{"compound": "VNa2F6", "space_group": "P-31m, trigonal", "method": "DFT (PBE)", "near-Fermi-level density of states (DOS, window half-width ≈ 0.2 eV) [states/eV per atom]": 0.684, "spin polarisation near the Fermi level [%]": 100, "maximum local spin moment [Bohr magnetons]": 0.966, "energy difference ΔE with respect to the P-3m1 phase [meV atom⁻¹]": -51.90}
{"compound": "HfZrCN", "space_group": "Cm, monoclinic", "system": "with the lattice vectors of TiHfCN", "method": "SCAN", "near-Fermi-level density of states (DOS, window half-width ≈ 0.2 eV) [states/eV per atom]": 0.203}
{"compound": "rutile-type CuF2", "space_group": "P42/mnm, tetragonal", "method": "DFT (PBE)", "near-Fermi-level density of states (DOS, window half-width ≈ 0.2 eV) [states/eV per atom]": 0.434, "spin polarisation near the Fermi level [%]": -98.17, "maximum local spin moment [Bohr magnetons]": 0.741, "measured": "CuF2 (P21/c): ordered moment 0.75 μB (for Cu, at 1.9 K, by neutron diffraction, on a powder)"}
{"compound": "Ru2CoNi", "space_group": "Pmm2", "method": "DFT (PBEsol)", "near-Fermi-level density of states (DOS, window half-width ≈ 0.2 eV) [states/eV per atom]": 1.246, "average band velocity magnitude at E_F [10⁵ m/s]": 2.709, "spin polarisation near the Fermi level [%]": -9.37, "maximum local spin moment [Bohr magnetons]": 1.260, "intraband plasma frequency ω_p (isotropic average) [eV]": 5.256, "orientationally averaged ρλ figure of merit [10⁻¹⁶ Ω m²]": 6.281}
{"compound": "ordered Cr2Ga0.5Al0.5C", "space_group": "P-6m2, hexagonal", "method": "optB88-vdW", "near-Fermi-level density of states (DOS, window half-width ≈ 0.2 eV) [states/eV per atom]": 0.804}
{"compound": "Sn3C5", "space_group": "P-43m, cubic", "method": "DFT (PBE)", "remark": "doubtful", "near-Fermi-level density of states (DOS, window half-width ≈ 0.2 eV) [states/eV per atom]": 0.157}
{"compound": "PbMgLi2", "space_group": "Fm-3m, cubic", "system": "with the lattice vectors of Li2CdPb", "method": "DFT-LDA", "near-Fermi-level density of states (DOS, window half-width ≈ 0.2 eV) [states/eV per atom]": 0.224, "average band velocity magnitude at E_F [10⁵ m/s]": 8.882, "G_Hill [GPa]": 24.70, "E_Hill [GPa]": 61.50, "elastic stiffness constant C11 [GPa]": 51.84, "elastic stiffness constant C12 [GPa]": 34.42}
{"compound": "Sn2O", "space_group": "P-3m1, trigonal", "method": "RPBE", "near-Fermi-level density of states (DOS, window half-width ≈ 0.2 eV) [states/eV per atom]": 0.473, "average band velocity magnitude at E_F [10⁵ m/s]": 8.708}
{"compound": "V6AlP", "space_group": "Pm-3", "method": "DFT (PBE)", "near-Fermi-level density of states (DOS, window half-width ≈ 0.2 eV) [states/eV per atom]": 1.371}
{"compound": "CoMnB4", "space_group": "Pmm2, orthorhombic", "system": "ε_biax = +2.4% in the (001) plane", "method": "r2SCAN meta-GGA", "near-Fermi-level density of states (DOS, window half-width ≈ 0.2 eV) [states/eV per atom]": 0.244}
{"compound": "hexagonal InNi2", "space_group": "P63/mmc, hexagonal", "system": "pressurized to 6 GPa", "method": "DFT (PBEsol)", "remark": "doubtful", "near-Fermi-level density of states (DOS, window half-width ≈ 0.2 eV) [states/eV per atom]": 0.628}
{"compound": "TiPtLa2S6", "space_group": "Fm-3m, cubic", "method": "DFT (PBE)", "near-Fermi-level density of states (DOS, window half-width ≈ 0.2 eV) [states/eV per atom]": 0.372}
{"compound": "In2AgLi", "space_group": "F-43m, cubic", "method": "revPBE", "near-Fermi-level density of states (DOS, window half-width ≈ 0.2 eV) [states/eV per atom]": 0.296, "average band velocity magnitude at E_F [10⁵ m/s]": 10.62}
{"compound": "VNbO4", "space_group": "P-4m2", "method": "optB86b-vdW", "near-Fermi-level density of states (DOS, window half-width ≈ 0.2 eV) [states/eV per atom]": 0.305, "spin polarisation near the Fermi level [%]": 81.22, "maximum local spin moment [Bohr magnetons]": 1.691}
{"compound": "Ti4Si3Ge", "space_group": "P2/m", "system": "at 10 GPa", "method": "LAK", "near-Fermi-level density of states (DOS, window half-width ≈ 0.2 eV) [states/eV per atom]": 0.500}
{"compound": "W2VTa", "space_group": "Pmmm, orthorhombic", "system": "with the lattice vectors of TaTiW2", "method": "optB88-vdW", "near-Fermi-level density of states (DOS, window half-width ≈ 0.2 eV) [states/eV per atom]": 0.953, "average band velocity magnitude at E_F [10⁵ m/s]": 4.826}